Al<sub>7</sub>IrPd<sub>8</sub> (P1) (pair in the close arrangement) was studied in r2SCAN+SOC (remark: doubtful: it includes the strain energy of another functional's geometry), where its pair binding energy (negative = bound) equals -0.789 eV.
Co<sub>3</sub>Cr (Pm-3m) was studied in r2SCAN meta-GGA (remark: doubtful), where its cell volume per atom equals 10.8 Å³/atom.
The (0001) surface of Au3ZnSn3 (R-3) (11.5 Å film) was studied in HSE06 hybrid DFT, where its E<sub>vac</sub> − E<sub>F</sub> equals 4.60 eV.
Within r2SCAN+D3(BJ), Se<sub>8</sub>TaZr<sub>3</sub> (R-3m) is found to have a cell parameter a of 7.408 angstrom, a c-axis lattice parameter of 18.98 angstrom, a mass density of 6.001 g/cm^3, an average distance from each atom to its closest neighbor of 2.634 angstrom and an average interlayer distance d of 6.325 angstrom.
Within r2SCAN meta-GGA, Hf substituting for Zr (9-fold site) in Zr2Ni2Si3 (P21/m) (1 in 8) is found to have a substitution energy E<sub>sub</sub> of 0.43 eV.
Within DFT-LDA, NbMoSe2Te2 (Cm) is found to have a D(E) averaged from about 0.2 eV below to about 0.2 eV above E<sub>F</sub> of 0.693 states/eV per atom.
Within PET-OMat-S (machine-learned potential), CuRh<sub>3</sub>Zn<sub>2</sub> (Cmmm) is found to have a cell volume per atom of 13.6 Å³/atom.
Ga<sub>2</sub>In<sub>3</sub>Mg<sub>4</sub>(110) surface (C2/m) (d<sub>slab</sub> = 8.0 Å) was studied in DFT (PBEsol), where its calculated band gap equals 0.00 eV.
Within HSEsol, a neutral Y vacancy (site 1 of 2) in ordered YIn<sub>0.5</sub>Al<sub>0.5</sub>N<sub>2</sub> (Pm) (32-atom supercell) (remark: doubtful) is found to have a calculated maximum gap around the Fermi energy of 0.802 eV.
A neutral Y-on-Ag antisite in Ag<sub>3</sub>Se<sub>8</sub>SnY<sub>3</sub> (R-3m) (vs. pure elements, 30 atoms/cell) was studied in DFT (PBEsol), where its ΔE<sub>f</sub> equals -4.49 eV.
Within r2SCAN meta-GGA, the (11-20) surface of Nb4SnC2P (P-6m2) (4.9 Å film) is found to have a D(E) averaged from about 0.2 eV below to about 0.2 eV above E<sub>F</sub> of 0.557 states/eV per atom.
Within r2SCAN+D3(BJ), AgCNO (P2<sub>1</sub>/m) is found to have a cell parameter a of 3.295 angstrom, a length of lattice vector b of 6.150 angstrom, a c-axis lattice parameter of 5.610 angstrom, a mass density of 4.384 g/cm^3, an average distance from each atom to its closest neighbor of 1.422 angstrom and a ∠(a, c) of the conventional cell of 93.09 deg. Measurements on it find a = 5.474, b = 6.378, c = 3.417 Å (neutron powder diffraction, on the paper's own axes) and a density of 4 g/cm³ (cyanate).